| Formula | Symmetry | Case | measured | Functional | Remark | Result |
|---|---|---|---|---|---|---|
| AuVF6 | R-3 | +2% uniaxial strain along [0001] | - | MACE-MPA-0 (machine-learned potential) | - | volume per atom 17 A^3/atom |
| TaWMo2Se8 | P-6m2 | (0001) biaxial strain, ε = +1.5% | - | DFT-LDA | - | mean density of states in a window of roughly ±0.4 eV centred on E_F 0.206 states/eV per atom |
| LaFe2Pb | P63/mmc | - | - | DFT (r2SCAN) | - | mean density of states in a window of roughly ±0.2 eV centred on E_F 0.632 states/eV per atom; DOS spin polarization near E_F -43.45 %; maximum local spin moment 2.698 μ_B |
| FeCo5Ga2 | I4/mmm | +2% uniaxial strain along [100], other dimensions held | - | DFT (r2SCAN) | - | mean density of states in a window of roughly ±0.2 eV centred on E_F 0.525 states/eV per atom; DOS spin polarization near E_F -40.00 %; maximum local spin moment 3.029 μ_B |
| NaBa4Ta3O12 | Im-3m | - | - | DFT-LDA | doubtful | hole conductivity effective mass (directional harmonic mean) 3.034 m0 |
| Hf4Zr4Mo3WIr4 | P-43m | -1.5% biaxial strain in the (001) plane | - | PET-MAD-S 1.6 (machine-learned potential) | - | volume per atom 17 A^3/atom |
| ordered YHf1.5Ti0.5Rh3 | I4mm | - | - | PET-OMat-S (machine-learned potential) | - | E_form -0.8 eV atom⁻¹ |
| AgInP2SeS5 | P1 | - | - | r2SCAN+D3(BJ) | - | hole conductivity effective mass (directional harmonic mean) 0.968 m0 |
| AuRhSe2 | P63/mmc | - | - | N12 | - | shear modulus (VRH average) 25.58 GPa; Young's modulus E in the Hill approximation 70.20 GPa; C11 114.3 GPa; C12 51.51 GPa; C13 78.33 GPa |
| C18H14O2S2 | P-1 | - | - | r2SCAN+D3(BJ) | - | m_e* 1.21 m0 |
| Ge2Ga2S5 | P-3m1 | (0001) biaxial strain, ε = -3.6% | - | r2SCAN+rVV10 | - | out-of-plane strain ε_⊥ for the (0001) orientation 2.930 % |
| CsCl-type RhIn | Pm-3m | +1% uniaxial strain along [111] | unstrained RhIn (Pm-3m): volume 16.32 Å³/atom (diffraction) | r2SCAN+rVV10 | - | volume per atom 16 A^3/atom |